With DFT (PBE), we obtain for Ba2SbVO6 (Fm-3m, #225) (remark: doubtful) a mean atomic volume of 14.8 Å3/atom.
Experimentally, unstrained InSb (F-43m) has a volume of 34.12 Å³/atom (diffraction). Calculations on beta-tin-type InSb (I-4m2) (+0.8% biaxial strain in the (001) plane) with DFT (PBEsol) yield a mean atomic volume of 27.0 Å3/atom.
Calculations on ordered Ga0.5Al0.5N (P3m1, #156) ((0001) biaxial strain, ε = +1%) with DFT (PBEsol) yield a mean atomic volume of 11.1 Å3/atom.
Calculations on gamma TiAl with MEAM (force field) yield a mean atomic volume of 16.5 Å3/atom.
Calculations on MgZnO2 (Imma) with DFT (LDA) yield a mean atomic volume of 9.2 Å3/atom.
With PET-OMAD-S (machine-learned potential), we obtain for MgAl (P4/mmm, #123) a mean atomic volume of 18.8 Å3/atom.
Calculations on Pb2MnZnO4 (P4/mmm) with PET-OMat-S (machine-learned potential) (remark: not the ground state) yield a mean atomic volume of 16.7 Å3/atom.
Calculations on Pb2HfSnO6 (P4/mmm, #123) with DFT (PBE) yield a mean atomic volume of 14.2 Å3/atom.
Experiment gives NiSi (Pnma) a volume of 12.15 Å³/atom (diffraction). Calculations on NiSi (Pmmn, #59) with PET-OMat-S (machine-learned potential) yield a mean atomic volume of 11.6 Å3/atom.
With Tersoff (force field), we obtain for ordered Si0.5Ge0.5 (Pmm2, #25) ((001) biaxial strain, ε = +0.8%) a mean atomic volume of 21.5 Å3/atom.
Calculations on half-Heusler TaRuSb with r2SCAN+SOC yield a mean atomic volume of 19.4 Å3/atom.
Calculations on TiTaCSi (R3m, #160) (at 6 gigapascals) with DFT (PBE) yield a mean atomic volume of 13.2 Å3/atom.
With GFN1-xTB (tight binding), we obtain for GaB5N5P (P3m1, #156) a mean atomic volume of 7.9 Å3/atom.
Measurements on SrMnBi2 (I4/mmm) find a volume of 30.32 Å³/atom (diffraction). With PET-OMat-S (machine-learned potential), we obtain for SrMnBi2 (P4/nmm, #129) a mean atomic volume of 30.3 Å3/atom.
With MACE-MPA-0 (machine-learned potential), we obtain for Sc2ZnO4 spinel a mean atomic volume of 12.2 Å3/atom.
In the lab, VO (Fm-3m) shows a volume of 8.57 Å³/atom (diffraction). Calculations on cubic VO with PET-OMAD-S (machine-learned potential) yield a mean atomic volume of 8.8 Å3/atom.